Calculated properties

formula; symmetry; system; method; remark; average volume per atom [Å^3/atom]; expt.
PtTi2HfSe8; P2/m; -; rev-vdW-DF2; -; 22.4; -
BiIn2Sb; P21/m; +1.5% equibiaxial strain in (100); GGA-PBEsol; -; 28.4; -
PbGe4SiN8; I-4; +0.8% uniaxial strain along [001]; GGA-PBEsol; -; 12.0; -
AlGaCu2O4; P-3m1; -; revTPSS; -; 10.5; -
orthorhombic perovskite barium titanate; -; -; PET-OMat-S (machine-learned potential); -; 13.6; volume = 12.87 Å³/atom (diffraction)
C5As4; R3c; -; optB88-vdW; -; 22.7; -
GaInO3; R3m; -; MACE-MPA-0 (machine-learned potential); doubtful: it relaxed to a cell whose proportions differ from the given one's by over 8%; 12.9; GaInO3 (P63/mmc): volume = 11.42 Å³/atom (diffraction)
AlIn5N6; Pm; -; GGA-PBEsol; -; 14.6; -